Calculations on HgZnTe2 (P3m1) with PET-OMat-S (machine-learned potential) (remark: without LO-TO splitting) yield a highest optical phonon frequency at Γ of 161 cm^-1. With PBE, we obtain for Mg$_{2}$TiSiO$_{6}$ (R3) (-3% [1$\bar{1}$00] uniaxial strain, lateral dimensions fixed) an average nearest-neighbor distance of 1.850 Å, a smallest first-neighbour distance of magnesium of 2.006 Å and a longest Mg bond length in the first coordination shell of 2.185 Å. With PBEsol, we obtain for ilmenite CdSnO3 (R-3) (+3% biaxial strain in the (10-10) plane) a theoretical smallest direct gap of 0.920 eV. Experiment gives unstrained CdSnO3 (ilmenite, R-3) a band gap of 3.07 eV. With LDA, we obtain for Cr$_{2}$Te$_{3}$ (chromium(III) telluride) (R$\bar{3}$) (uniaxial strain ε = +3.6% along [0001]) an average transverse strain of -1.074 %. Calculations on TiPtSi (Pnma) with r2SCAN yield a volume per atom of 14.7 Å3/atom. Calculations on Sc$_{2}$BGe$_{2}$ (I4/mmm) with WC yield an E$_{form}$ of -0.14 eV/atom. Calculations on PdFePt$_{2}$Ni$_{4}$ (Pmmm) with PBEsol yield a total magnetic moment per atom of 0.80 μB/atom. Calculations on AlInO$_{3}$ (R3c) with PBEsol yield a hole eff. mass (directional harmonic avg.) of 2.688 m₀, an isotropic shear modulus μ (Hill approximation) of 101.8 GPa, an E$_{Hill}$ of 257.1 GPa, a c$_{11}$ of 375.9 GPa and a c$_{12}$ of 155.3 GPa. With LDA, we obtain for BN (P-6m2) a m$_{e}$* of 0.72 m₀. With r2SCAN, we obtain for PbRu2HfO6 (P4/mmm) an E$_{form}$ of -1.33 eV/atom. Calculations on anatase-type zirconia ((110) plane strained biaxially by -3%) with PET-MAD-S 1.6+D3(BJ) (machine-learned potential) yield a ΔE vs. the undeformed cell of 12.39 meV/atom and an average in-plane stress (σ$_{xx}$ + σ$_{yy}$)/2 (tensile > 0) of -4.717 GPa. With MACE-MPA-0 (machine-learned potential), we obtain for Al$_{2}$B$_{3}$N$_{2}$P$_{3}$ (Cm) (uniaxial strain ε = +1.5% along [010]) a volume per atom of 12.4 Å3/atom. Calculations on LiCoPO$_{4}$ (lithium cobalt phosphate) (R$\bar{3}$) with HSE06 yield a total magnetic moment per atom of 0.43 μB/atom. Experimentally, LiCoPO4 (olivine, orthorhombic, Pnma) has a saturation moment per atom of 0.5143 μB (along b, pulsed-field magnetization). Calculations on MgZn$_{5}$S$_{6}$ (Cm) (uniaxial strain ε = +2% along [001]) with HSE06@PBE yield a theoretical smallest direct gap of 3.249 eV. With PBEsol+D3(BJ), we obtain for a 2D sheet of BiSbTe$_{3}$ (biaxial in-plane strain ε = +0.5%) a theoretical energy gap of 0.78 eV. With RPBE, we obtain for a 2D sheet of CdF$_{2}$ (cadmium fluoride) (uniaxial strain ε$_{xx}$ = +0.8%, x ∥ shortest lattice vector) a ΔE vs. the undeformed cell of 0.273 meV/atom and a σ$_{2D}$ (uniaxial, tensile positive) of 0.297 N/m.